Simulation summary

When MnO₁₀Pa₄ [No. 87] is calculated with r2SCAN+U, the density is 9.69 g/cm³, the energy above competing phases is -20 meV/atom and the states at Fermi level is 0.39 per eV per atom.

When the (001) facet of Cu₄LaPd₈ [No. 139] is calculated with r2SCAN, the work function is 4.4 eV.

We ran HSE06+D3 on Sn₃Te₄ [No. 166] (remark: without scattering by electrons; metallic, and in good metals electrons carry most of the heat; the lattice part leaves out scattering by electrons, so may be too high) and found that its lattice thermal conductivity along a at 300 K by the Boltzmann equation in HSE06 is 2.54 W/(m K), its lattice thermal conductivity along b at 300 K by the Boltzmann equation in HSE06 is 2.54 W/(m K), its lattice thermal conductivity along c at 300 K by the Boltzmann equation in HSE06 is 1.20 W/(m K), its lattice thermal conductivity in its best direction at 300 K by the Boltzmann equation in HSE06 is 2.54 W/(m K) and its mean lattice thermal conductivity with one isotope of each element at 300 K by the Boltzmann equation in HSE06 is 2.12 W/(m K).

We ran r2SCAN+rVV10 on KSe₈Ti₄ [No. 166] and found that its bulk modulus is 24 GPa.

When Ge₃La₆N₂ [No. 139] is calculated with r2SCAN, the free path beyond which half of the heat is carried at 300 K by the Boltzmann equation in r2SCAN is 4.4 nm and the share of the heat-carrying phonons' scattering that is by four-phonon collisions at 300 K by the Boltzmann equation in r2SCAN is 15.4 %.

We ran r2SCAN on Co₂In₉Sr [No. 191] and found that its net moment is 0.0 μB/atom.

We ran optB86b-vdW on As₂Bi₂S₃ [No. 166] and found that its energy of formation is -0.3 eV/atom.

We ran HSE06+D3 on Lu₂S₂Te [No. 71] and found that its computed band gap is 2.3 eV.

We ran r2SCAN on Al₁₂V [No. 204] and found that its volume is 16 Å³/atom.

We ran PBEsol on the (150) facet of BaCuSn₂ [No. 63] and found that its surface energy is 0.7 J/m2.

We ran r2SCAN+rVV10 on the (010) facet of Cu₂MgS₄Si [No. 31] and found that its surface energy is 0.4 J/m2.

When Al₂GaN₃ [No. 36] is calculated with Meep, on r2SCAN with the gap of HSE06, the wire-grid extinction ratio at 193 nm is 7.6 dB and the wire-grid transmittance at 193 nm is 52 %.

We ran r2SCAN on N₂ScTi₂ [No. 166] and found that its phonon-limited resistivity at 300 K is 38 μΩ cm.

When BaGa₂Se₄ [No. 1] (temperature: 300) is calculated with r2SCAN, the lattice thermal conductivity along c at 300 K by the Boltzmann equation in r2SCAN is 0.93 W/(m K).

When Er₄IrNi₃ [No. 25] is calculated with r2SCAN, the plasma energy in r2SCAN is 3.80 eV, the resistivity at 300 K of a square wire 8 nm wide in r2SCAN is 31.3 μΩ cm, the phonon-limited resistivity at 77 K by Ziman's formula is 6.37 μΩ cm, the Drude lifetime of the electrons at 300 K in r2SCAN is 10.7 fs, the rise of the phonon-limited resistivity with temperature at 300 K in r2SCAN is 0.347 % per K and the ratio of the highest to the lowest resistivity by direction in r2SCAN is 2.75.

As measured, Si3N4 (P63/m) has a thermal conductivity of 29 W/(m K) (ceramic, hot-pressed sintered body). We ran Boltzmann equation in PBEsol on β-Si3N4 [P63/m] (temperature: 300) and found that its mean lattice thermal conductivity at 300 K by the Boltzmann equation in PBEsol is 152.60 W/(m K), its lattice thermal conductivity in its worst direction at 300 K by the Boltzmann equation in PBEsol is 103.34 W/(m K), its ratio of the best direction's lattice thermal conductivity to the worst's at 300 K by the Boltzmann equation in PBEsol is 2.43, its mean width of the phonons, as a share of their frequency, at 300 K by the Boltzmann equation in PBEsol is 0.21 % and its share of the lattice thermal conductivity that is tunnelling between modes at 300 K by the Boltzmann equation in PBEsol is 0.12 %.

We ran HSE06 on AlO₆Sc₃ [No. 206] and found that its energy of formation is -3.5 eV/atom.

When Ba3Ge2N2 [P21/m] is calculated with r2SCAN, from the optical spectrum, the plasma energy of the free electrons is 1.96 eV.

In experiments on BaN2Si (Cmce), the volume is 15.09 Å³/atom (150 K, diffraction). When BaN₂Si [No. 64] is calculated with r2SCAN+rVV10, the volume is 15 Å³/atom.

We ran r2SCAN on Mo₃N₂ [No. 166] and found that its net moment is 0.0 μB/atom.

When BaCeO₆SrZr [No. 2] is calculated with HSE06, the computed least direct gap is 4.29 eV and the computed band gap with spin-orbit coupling is 4.17 eV.

In experiments on Li2CO3 (C2/c), the thermal conductivity is 1.463 W/(m K) (solid). When zabuyelite (dilithium carbonate) [No. 15] is calculated with Boltzmann equation in r2SCAN, the share of the lattice thermal conductivity that is tunnelling between modes at 300 K by the Boltzmann equation in r2SCAN is 6.81 %, the ratio of the best direction's lattice thermal conductivity to the worst's at 300 K by the Boltzmann equation in r2SCAN is 2.05, the lattice thermal conductivity in r2SCAN at 300 K in the worst direction is 4.13 W/(m K), the mean width of the phonons, as a share of their frequency, at 300 K by the Boltzmann equation in r2SCAN is 3.58 % and the mean lattice thermal conductivity at 300 K by the Boltzmann equation in r2SCAN is 6.44 W/(m K).

When YAlO3 [Pnma] is calculated with r2SCAN, the electrons' distance to the next band at their edge is 0.21 eV, the holes' least distance to the next band, among the states near their edge is 0.00 eV, the hole mass in the lightest direction is 1.78 mₑ, the hole mass in the heaviest direction is 3.81 mₑ, the distance from the holes' edge to the other spin's is 0.00 eV and the holes' distance to the next band at their edge is 0.02 eV.

When α-zinc pyrovanadate (start: HSE06) is calculated with G0W0 from HSE06 (with r2SCAN's spin-orbit coupling added), the least direct gap by G0W0 from HSE06 with spin-orbit coupling is 5.26 eV and the excess of the least direct gap over the band gap by G0W0 from HSE06 with spin-orbit coupling is 0.10 eV.